{"formula": "SiC", "sg": "R-3m", "observed": "SiC (3-layer polytype, F-43m): highest zone-centre phonon = 795 cm⁻¹ (Raman)", "xc": "GFN1-xTB (tight binding)", "remark": "without LO-TO splitting", "highest Γ-point phonon frequency [cm^-1]": 835}
{"formula": "Al8P7As", "sg": "Pmm2", "xc": "MACE-MPA-0 (machine-learned potential)", "remark": "without LO-TO splitting", "highest Γ-point phonon frequency [cm^-1]": 460}
{"formula": "CdZn3S2Se2", "sg": "P3m1", "case": "at a pressure of 4 GPa", "xc": "PBE", "remark": "without LO-TO splitting", "highest Γ-point phonon frequency [cm^-1]": 327}
{"formula": "AlGa3P4", "sg": "P-43m", "case": "+3% biaxial strain parallel to (001), zero out-of-plane strain", "xc": "GFN1-xTB (tight binding)", "remark": "without LO-TO splitting", "highest Γ-point phonon frequency [cm^-1]": 321}
{"formula": "CuPt-ordered InGaSb2", "case": "at a pressure of 4 GPa", "xc": "PBE+D3(BJ)", "remark": "without LO-TO splitting", "highest Γ-point phonon frequency [cm^-1]": 227}
{"formula": "AgWO3", "sg": "Pm-3m", "xc": "PET-OMat-S (machine-learned potential)", "remark": "without LO-TO splitting", "highest Γ-point phonon frequency [cm^-1]": 605}
{"formula": "YOI", "sg": "P4/nmm", "case": "at the lattice parameters of LaOI", "xc": "PBE+D3(BJ)", "remark": "without LO-TO splitting", "highest Γ-point phonon frequency [cm^-1]": 444}
{"formula": "HfSiSe", "sg": "P4/nmm", "xc": "PET-MAD-S 1.6 (machine-learned potential)", "remark": "without LO-TO splitting", "highest Γ-point phonon frequency [cm^-1]": 338}
{"formula": "KAg2PS4", "sg": "I-42m", "xc": "PBEsol", "remark": "without LO-TO splitting", "highest Γ-point phonon frequency [cm^-1]": 515}
{"formula": "PtTiSi2", "sg": "Pmn21", "xc": "PET-OMat-S (machine-learned potential)", "remark": "without LO-TO splitting", "highest Γ-point phonon frequency [cm^-1]": 380}
{"formula": "Li2HgSiTe4", "sg": "I-42m", "xc": "PBEsol", "remark": "without LO-TO splitting", "highest Γ-point phonon frequency [cm^-1]": 374}
{"formula": "Na4Au2CS", "sg": "Amm2", "xc": "PET-OMAD-S (machine-learned potential)", "remark": "without LO-TO splitting", "highest Γ-point phonon frequency [cm^-1]": 583}